compound; symmetry; system; functional; remark; result; measured
alpha-PbO2-type GeO2; Pbcn; -; Boltzmann equation in the hybrid HSE06; -; "wave-like tunneling fraction of κL at 300 K from the Boltzmann transport equation with HSE06 1.47 %; ratio of largest to smallest principal lattice thermal conductivity at 300 K from the phonon Boltzmann equation at the HSE06 level 1.24; phonon thermal conductivity κph in the direction where it is lowest, from the Boltzmann equation with HSE06 at 300 K 24.73 W/m·K; average phonon linewidth as a percentage of frequency at 300 K from a BTE calculation at the HSE06 level 0.88 %; direction-averaged lattice thermal conductivity κ_lat at 300 K from the HSE06 phonon BTE 28.26 W/m·K; average lattice thermal conductivity at 300 K for a grain size of 20 nm (HSE06) 9.05 W/m·K"; GeO2 (P42/mnm): thermal conductivity = 52.9 W/(m K) (film, 1100 nm, along c, 300 K, time-domain thermoreflectance)
rhombohedral NdGaTe₂; R3̄m; temperature: 300; Boltzmann equation in r2SCAN+rVV10; without scattering by electrons; "Tr(κL)/3 at 300 K from DFT (r2SCAN) and the Boltzmann transport equation 1.27 W/m·K; κ_lat along the lowest-conductivity axis (T = 300 K, r2SCAN+rVV10) 1.11 W/m·K; κL,max/κL,min (r2SCAN+vdW, 300 K) 1.22"; -
monoclinic RbBSe₃; P2₁/c; -; r2SCAN; -; total magnetic moment per atom 0.0 μB per atom; -
KTa3S6; P-62m; wavelength: 555, thickness: 200; PBEsol, from the optical spectrum; -; ħω_p (Drude) 2.49 eV; -
uklonskovite (NaMg(SO₄)F·2H₂O); -; (102) slab; r2SCAN; -; surface energy 0.4 J/m2; -
hexagonal NdCdGa; P6₃mc; spin-orbit: if heavy; phonons alone in r2SCAN, at 300 K; -; "phonon-limited electrical resistivity at 300 K 33.41 μΩ·cm; electron MFP at 300 K (r²SCAN, incl. SOC correction if any) 28.6 nm"; -
tetragonal Sr₂InTaO₆; I4/m; -; r2SCAN; -; atomic volume 13 Å^3/atom; volume = 13.68 Å³/atom (diffraction)
orthorhombic HgZn₂Se₃; Imm2; temperature: 300; Boltzmann equation in r2SCAN+rVV10; -; "Tr(κL)/3 at 300 K from DFT (r2SCAN) and the Boltzmann transport equation 2.14 W/m·K; max-to-min anisotropy ratio of the phonon thermal conductivity at 300 K from r²SCAN BTE calculations 1.62; mean ratio of phonon line width to phonon frequency at 300 K (DFT-BTE, r2SCAN) 3.51 %; off-diagonal share of the lattice thermal conductivity at 300 K from r2SCAN Boltzmann transport 4.97 %"; -